According to DFT (PBEsol), a (100)-oriented Ca2Al3 surface (space group Fdd2, #43) (5.1 Å film) has a vacuum work function of 2.87 eV. Experimentally, FeSi2 (Cmce) has a work function of 4.7 eV (film, ultraviolet photoelectron spectroscopy). At the HISS level, a (110)-oriented alpha-FeSi2 surface (11.4 Å film) shows a vacuum work function of 4.90 eV. According to r²SCAN+D3(BJ)-ATM, the (101) surface of CsRu2As2 (space group I4/mmm) (7.7 Å film) has a vacuum work function of 3.82 eV. According to hybrid DFT (HSE06), a (100)-oriented PtPd6Au2 surface (space group C2/m, #12) (12.5 Å film) has a vacuum work function of 5.12 eV. According to DFT (PBEsol), a (001)-oriented PtBiSe surface (space group P213, #198) (9.7 Å film) has a vacuum work function of 4.42 eV. At the DFT (r2SCAN) level, a (10-10)-oriented V3Mo3Si2 surface (space group R32, #155) (7.8 Å film) shows a vacuum work function of 4.13 eV. At the WC level, a (11-20)-oriented Sc2TeS surface (space group R3m, #160) (7.5 Å film) (remark: doubtful) shows a vacuum work function of 3.49 eV. According to HISS, a titanium atom occupying a manganese lattice site in a sheet of MnAsSe4 (25% Ti) (remark: doubtful: this k-mesh is coarse for a metal) has a vacuum work function of 5.67 eV. At the MGGAC level, a slab cut parallel to the (101) plane of Mg3RhAg2 (about 9 Å thick (on the ordered crystal's own axes)) shows a vacuum work function of 3.83 eV. At the DFT (r2SCAN) level, a (100)-oriented AgAl surface (space group C2/m, #12) (12.2 Å film) shows a vacuum work function of 4.40 eV. According to mBEEF, the (010) surface of VCr (space group Cmmm) (4.1 Å film) has a vacuum work function of 4.80 eV. According to r²SCAN+D3(BJ)-ATM, a (010)-oriented Ti3VC2N2 surface (space group Cm, #8) (7.4 Å film) has a vacuum work function of 3.51 eV. According to GAM, an atomically thin sheet of HfTaSe2Te2 (space group Cm, #8) (1 layer) (remark: doubtful) has a vacuum work function of 4.20 eV. According to DFT (r2SCAN), a (010)-oriented Ag4CuIn surface (space group Amm2, #38) (7.4 Å film) has a vacuum work function of 4.09 eV. According to DFT (r2SCAN), a slab cut parallel to the (0001) plane of ScZr3In3 (about 12 Å thick (on the ordered crystal's own axes)) has a vacuum work function of 3.97 eV. At the rev-vdW-DF2 level, the (0001) surface of IrCo2Al4 (space group R-3m) (12.9 Å film) shows a vacuum work function of 4.64 eV. At the DFT (PBEsol) level, a (010)-oriented TaNbNi2Al4 surface (space group Cm, #8) (7.5 Å film) shows a vacuum work function of 4.23 eV. At the DFT-LDA level, the (100) surface of TiRuSi (space group Pnma) (12.1 Å film) shows a vacuum work function of 4.78 eV. According to hybrid DFT (HSE06), a (11-20)-oriented BaSr2Ca4 surface (space group P3m1, #156) (8.0 Å film) has a vacuum work function of 2.55 eV. According to DFT (PBEsol), the (100) surface of Y2Pd2In (space group P4/mbm) (7.7 Å film) has a vacuum work function of 3.21 eV. According to DFT (r2SCAN), a (11-20)-oriented Y2PtTe surface (space group R3m, #160) (8.3 Å film) has a vacuum work function of 3.38 eV. At the HISS level, a (100)-oriented SrAg2Al2 surface (space group I4/mmm, #139) (8.7 Å film) shows a vacuum work function of 3.48 eV. At the DFT (r2SCAN) level, a (110)-oriented CrIr surface (space group P4/mmm, #123) (9.3 Å film) (remark: doubtful: the run may have ended in a false, metastable or unconverged electronic or spin state) shows a vacuum work function of 4.91 eV. According to HISS, a (001)-oriented Ta2Pt4Ni3 surface (space group C2/m, #12) (15.1 Å film) has a vacuum work function of 4.71 eV. At the hybrid DFT (HSE06) level, a (110)-oriented Sr2Ca2Mg surface (space group I4/mmm, #139) (14.7 Å film) shows a vacuum work function of 2.76 eV. At the DFT (PBEsol) level, an iodine atom occupying a selenium lattice site (site 2 of 3) in a sheet of Mo2Se3Te (1 in 18) (remark: doubtful) shows a vacuum work function of 4.12 eV. According to DFT (r2SCAN), a (100)-oriented BiSb3Te6 surface (space group Imm2, #44) (4.3 Å film) (remark: doubtful) has a vacuum work function of 4.06 eV. At the HISS+SOC level, a (100)-oriented TaWMo surface (space group I4mm, #107) (12.7 Å film) shows a vacuum work function of 4.10 eV. At the DFT (r2SCAN) level, a (11-20)-oriented CaPtP surface (space group P-6m2, #187) (10.0 Å film) shows a vacuum work function of 4.08 eV. At the DFT (r2SCAN) level, a (100)-oriented SrPtGa3 surface (space group I4mm, #107) (10.9 Å film) shows a vacuum work function of 3.83 eV. According to DFT (r2SCAN), a (11-20)-oriented Ni2Ga2Al surface (space group P-3m1, #164) (6.0 Å film) has a vacuum work function of 4.79 eV. At the DFT (r2SCAN) level, a (110)-oriented Zr3Fe2Cu surface (space group P4/mmm, #123) (8.8 Å film) shows a vacuum work function of 3.98 eV.